DFT-PBE gives RePt [Pmma] a net magnetic moment μ of 0.00 Bohr magnetons per atom.

DFT (r2SCAN) gives SrTaAsS [P6₃mc, no. 186] a net magnetic moment μ of 0.00 Bohr magnetons per atom.

DFT (r2SCAN) predicts that lead metastannate [Fd3̄m, no. 227] has a net magnetic moment μ of 0.00 Bohr magnetons per atom.

DFT (r2SCAN) gives the bismuth hafnium fluoride BiHfF₇ [P4₂nm, no. 102] a net magnetic moment μ of 0.00 Bohr magnetons per atom.

r²SCAN+D4 gives HfTe2 [P63mc] a net magnetic moment μ of 0.00 Bohr magnetons per atom.

r²SCAN+rVV10 predicts that Zr3Pb2C2 [R-3m] has a net magnetic moment μ of 0.00 Bohr magnetons per atom.

DFT (LDA) predicts that the cobalt iron germanide Co₂FeGe [Fm3̄m, no. 225] has a net magnetic moment μ of 1.25 Bohr magnetons per atom. As measured, Co2FeGe (Fm-3m) has a net moment of 1.44 μB/atom.

r²SCAN+rVV10 gives intermetallic ThRh [Cmcm, no. 63] a net magnetic moment μ of 0.00 Bohr magnetons per atom.

DFT (r2SCAN) predicts that the rubidium lead bismuth fluoride RbPbBiF₆ [Imm2, no. 44] has a net magnetic moment μ of 0.00 Bohr magnetons per atom.

DFT (r2SCAN) gives Lu2O2Te [P-3m1] a net magnetic moment μ of 0.00 Bohr magnetons per atom.

DFT (r2SCAN) predicts that intermetallic Y₃Ni₂PdTl₃ [P6̄2m, no. 189] has a net magnetic moment μ of 0.00 Bohr magnetons per atom.

r²SCANh gives Tl2Re3Se6 [C2/c] a net magnetic moment μ of 0.00 Bohr magnetons per atom.

DFT-PBE gives intermetallic CaScSn [I4/mmm, no. 139] a net magnetic moment μ of 0.00 Bohr magnetons per atom.

DFT (r2SCAN) gives Mg3H [P63/m] a net magnetic moment μ of 0.00 Bohr magnetons per atom.

DFT (r2SCAN) gives Tm5Pd2Tl [Cmcm] (remark: 4f moments left out) a net magnetic moment μ of 0.00 Bohr magnetons per atom.

r²SCAN+rVV10 predicts that chalcopyrite copper iron sulfide has a net magnetic moment μ of 0.00 Bohr magnetons per atom.